Calculated properties

We ran MACE-MPA-0 (machine-learned potential) on WNiP (space group P-62m) and found that its energy of formation is -0.38 eV/atom.
We ran rVV10 on a two-dimensional (2D) nanosheet of VPt3S3Se5 (space group Cm, #8) (2-layer) and found that its cleavage energy is 0.50 J/m2.
When the (100) facet of PtAg2 (space group P2/m, #10) (film 20.8 angstroms in thickness) is calculated with r²SCAN, the surface energy is 1.09 J/m2.
We ran LDA on Ir3Rh (space group Pm-3m, #221) and found that its density of states within about 0.2 eV of the Fermi level is 1.046 states/eV per atom.
When LaMoN2 (space group P4/mmm, #123) is calculated with SOGGA, the calculated band gap is 0.00 eV.
When MgCd2SSe2 (space group Cmc21, #36) is calculated with HISS, the calculated smallest direct gap is 2.833 eV and the hole mass (harmonic mean over directions) is 0.487 m_e.
When melilite-type Sr2CuSi2O7 is calculated with r²SCAN, the net moment is 0.08 μB/atom.
We ran GGA-PBEsol on a neutral Pb interstitial in Pb2Se5 (space group P1) (35-atom cell) and found that its density of states within about 0.4 eV of the Fermi level is 0.163 states/eV per atom.
We ran PET-OMat-S+D3(BJ) (machine-learned potential) on Ba2CaAl2P4 (space group C2/m) and found that its volume is 24.3 Å³/atom.
We ran HSE on Ca_i^0 in Ca2HfPt7P3 (space group I-4m2, #119) (supercell size: 26 atoms, reference: pure elements) (remark: doubtful: it includes the strain energy of another functional's geometry) and found that its defect formation energy is 1.04 eV.
We ran r²SCAN on H_i^0 in Cd3Zn2S2Te3 (space group Cm, #8) (30-atom supercell) (remark: doubtful: the moment doesn't fit the electron count, so bands are partly filled on this k-mesh) and found that its net spin moment of the cell is 0.778 μB and its largest spin moment on one atom is 0.100 μB.
We ran HSE on Zn_Nb in anti-NiAs-type NbN (1 out of 18) and found that its substitution energy is 3.81 eV.
In the lab, Ba2BiTaO6 (R-3) shows a band gap of 3.2 eV (film, 40 nm, optical absorption). We ran HSE on Mg_Bi in rhombohedral double perovskite Ba2BiTaO6 (1 out of 4) and found that its calculated widest gap near the Fermi level is 3.365 eV and its calculated gap between filled and empty levels is 0.000 eV.
When V_In^0 (site 2 of 5) in In5Ga2As7 (space group R3m, #160) (42-atom supercell) is calculated with r²SCAN, the mean outward shift of the defect site's first shell of neighbours is -0.301 Å and the largest shift of a host atom is 0.366 Å.
We ran HSE on the (10-10) facet of La3CrAl3Ge2 (space group P-62m, #189) (film 18.6 angstroms in thickness) and found that its calculated band gap is 0.00 eV.
We ran GGA-PBEsol on Ag5F6 (space group C2/m, #12) and found that its lattice constant a is 5.483 Å, its lattice constant b is 9.704 Å and its lattice constant c is 6.654 Å.
We ran GGA-PBEsol on V_In^0 (next to 2 Zn) in Sr2ZnIn2 (space group C2/m, #12) (supercell size: 30 atoms, reference: pure elements) and found that its defect formation energy is 1.36 eV.
We ran GGA-PBEsol on Ca2Pb3As3O12Cl (space group P63/m, #176) and found that its energy of formation is -1.79 eV/atom.
When V_Ta^0 in Ti2TaB6 (space group P-31m, #162) (supercell size: 54 atoms, reference: pure elements) is calculated with optB88-vdW (remark: doubtful: it includes the strain energy of another functional's geometry), the defect formation energy is 2.69 eV.
When Mo_Zn in LN-type ZnTiO3 (1 out of 8) is calculated with DD-r²SCANH (remark: doubtful: differences from other cells or methods may come from unequal k-meshes, smearings or other settings), the largest spin moment on one atom is 1.718 μB.
When Rh_Al^0 in Hf3RhCu2Al3 (space group P31m, #157) (supercell size: 54 atoms, reference: pure elements) is calculated with r²SCAN+SOC (remark: doubtful: it includes the strain energy of another functional's geometry), the defect formation energy is 0.85 eV.
We ran SG4 on lithium niobate-type MgTiO3 and found that its hole mass (harmonic mean over directions) is 1.877 m_e.
When Cs2SnSb2 (space group C2/c, #15) is calculated with HSE, the calculated widest gap near the Fermi level is 1.260 eV and the calculated gap between filled and empty levels is 1.260 eV.
We ran r²SCAN on Ti2Cu3Si (space group P63/mmc, #194) and found that its energy of formation is -0.38 eV/atom.